crystal; symmetry; case; theory; remark; result; experiment
NbTaLi2O6; R3; +1.2% uniaxial strain parallel to [0001]; GGA-PBEsol; -; mean transverse strain -0.332 %; -
AuLi3B4C4; P2/m; -; PBE+D3(BJ); doubtful: it includes the strain energy of another functional's geometry; formation energy -0.26 eV/atom; -
antiperovskite InSc3N; -; -; GGA-PBE; -; "lattice constant a 4.474 Å; density 4.890 g/cm³; mean distance to the nearest neighbour 2.422 Å"; a = 4.448 Å (diffraction)
monoclinic Li2ZrO3; C2/c; -3% biaxial strain in the (001) plane; GGA-PBE; -; mean electron effective mass 0.74 m_e; -